DFT results

F6 La1 Lu1 [P2/m], uniaxially strained by +2.4% along [010]
functional: PBE
longest La bond length in the first coordination shell: 2.478 Å
average transverse strain: -0.471 %

Co2PCl [P3m1]
functional: PET-OMat-S (machine-learned potential)
remark: without LO-TO splitting
highest optical phonon frequency at Γ: 428 cm^-1

BeBrCl [Ima2], -2% uniaxial strain along [001]
functional: r2SCAN+D3(BJ)
longest Cl bond length in the first coordination shell: 2.025 Å
average transverse strain: 0.652 %

F5 Mn1 Pd1 Rb1 [Imma]
functional: PBE+U
volume per atom: 17.1 Å³ per atom

Ni1 Pd2 Ru1 Si4 [Pm], uniaxially strained by -2.4% along [100]
functional: PBEsol
longest Ni bond length in the first coordination shell: 2.417 Å
average transverse strain: 1.027 %

B1 In1 P2 [P4̄m2]
functional: PBE
Voigt–Reuss–Hill shear modulus: 55.03 GPa
Young's modulus (Voigt–Reuss–Hill average): 137.8 GPa
C11: 168.0 GPa
C12: 33.06 GPa
C13: 62.06 GPa
C33: 191.3 GPa

Au4 Cu1 In2 Sn1 [Pmm2]
functional: PBEsol
formation enthalpy: -0.10 eV atom⁻¹

Cd1 Ge1 Mg1 O6 Si1 [R3], (0001) biaxial strain, ε = +2.25%
functional: PBE
εzz (z normal to the (0001) plane): -1.288 %

Fe2 S3 [R3̄c]
functional: CHGNet 0.3.0 (machine-learned potential)
remark: doubtful: it relaxed to a cell whose proportions differ from the given one's by over 8%
volume per atom: 13.9 Å³ per atom

InGa3N4 [Cm], -3% biaxial strain in the (100) plane
functional: GFN1-xTB (tight binding)
volume per atom: 13.3 Å³ per atom

N2 Nb1 Zr1 [Imma]
functional: PBEsol
formation enthalpy: -1.59 eV atom⁻¹

Mo1 N2 W1 [Cc], (001) biaxial strain, ε = -1%
functional: r2SCAN
longest N bond length in the first coordination shell: 2.246 Å
εzz (z normal to the (001) plane): 0.718 %

MgCd2Se3 [Cmc21]
functional: PBEsol
lowest zone-centre optic mode frequency (negative when imaginary): 31.29 cm^-1

C2 Hf1 Si1 [P3m1]
functional: PET-OMat-S (machine-learned potential)
remark: without LO-TO splitting
highest optical phonon frequency at Γ: 774 cm^-1

Ba1 C2 Mg1 O6 [R3̄m], (101̄0) biaxial strain, ε = +1.5%
functional: PBE+D3
remark: doubtful
hole effective mass (harmonic mean over directions): 1.933 m_0

Ca2 S4 Sn1 [Ama2]
functional: PBE
density: 3.099 g cm⁻³
average nearest-neighbor distance: 2.532 Å
lattice parameter along the a axis: 9.796 Å
unit cell dimension b: 10.20 Å
c-axis lattice parameter: 7.016 Å
average distance from the Ca site to its first coordination shell: 2.915 Å
lab value: Ca2 S4 Sn1 (orthorhombic, Pnma): density 2.9256 g/cm³ (calculated from X-ray cell)

epsilon-FeSi-type NiSi
functional: PBEsol
density of states N(E) averaged over approximately EF ± 0.2 eV: 0.347 states/eV per atom

Al3PAsSb [Cm]
functional: PBEsol
remark: doubtful
average high-frequency dielectric constant: 10.19

Se1 Te1 W1, ultrathin sheet
functional: HSE06
computed band gap: 1.89 eV

Cs2 Ge1 I6 Sn1 [P4/m], uniaxially strained by -3% along [001]
functional: LAK
computed band gap: 0.54 eV
lab value: Cs2 Ge1 I6 Sn1 (alloy, R3m): band gap 1.5 eV (film, optical absorption)

Co2 Ni1 Si3 V3 [P3m1]
functional: r2SCAN
remark: doubtful: the cell's symmetry or starting geometry may have kept it from a lower structure
density of states N(E) averaged over approximately EF ± 0.2 eV: 0.321 states/eV per atom
electron spin polarization in an energy window around EF: 88.18 %
largest atomic spin magnetic moment: 0.802 Bohr magnetons

cubic perovskite PbTiO₃
functional: RPBE
computed band gap: 1.66 eV

As2 O7 Sn2 [P2₁/c]
functional: MACE-MPA-0 (machine-learned potential)
lowest zone-centre optic mode frequency (negative when imaginary): -104.3 cm^-1

Mo1 Nb2 Si6 [C222]
functional: PBEsol
formation enthalpy: -0.63 eV atom⁻¹

Hf1 Se4 Zr1, ultrathin sheet, both in-plane lattice constants changed by +2%
functional: PBE
computed minimum vertical band gap: 0.755 eV

C2 Si1 Ti1 [P3m1]
functional: r2SCAN
lowest zone-centre optic mode frequency (negative when imaginary): 206.3 cm^-1

Li1 Mn1 Pd2 [Fm3̄m], lattice parameters set to MnPd₂Sb values
functional: PBEsol
remark: doubtful
Fermi velocity averaged over the Fermi surface: 7.134 10⁵ m/s

As2 S3 [C2/m], lattice parameters set to As₂Se₃ values
functional: PBE+rVV10L
hole effective mass (harmonic mean over directions): 0.571 m_0

O6 Sn1 Sr1 Zr2 [P4/mmm], at p = 4 GPa
functional: r2SCAN
computed band gap: 3.36 eV

Li1 Nb1 O6 Sr3 [R3̄c]
functional: PBE
volume per atom: 14.4 Å³ per atom

Ag1 Li3 [Fm3̄m]
functional: PBE+D3(BJ)
formation enthalpy: -0.16 eV atom⁻¹

Cl2 Cs1 K1 [Cmcm]
functional: PBEsol
εs: 8.5